formula & symmetry & case & theory & volume [Å3/atom] & measured \\
\hline
CoTa$_{2}$ & I4/mcm & -1% (110) biaxial strain & PBEsol & 14.9 & unstrained CoTa2 (I4/mcm): volume = 15.49 Å³/atom (diffraction) \\
GaAl$_{2}$Lu$_{2}$N$_{5}$ & R-3m & [1-100] axis strained uniaxially by -1.2% & PET-OMAD-S (machine-learned potential) & 10.2 & - \\
SnCuAsTe & R3m & - & HSE06 & 27.3 & - \\
alpha-NaS & - & - & LDA & 21.0 & NaS (R-3m): volume = 26.23 Å³/atom (diffraction) \\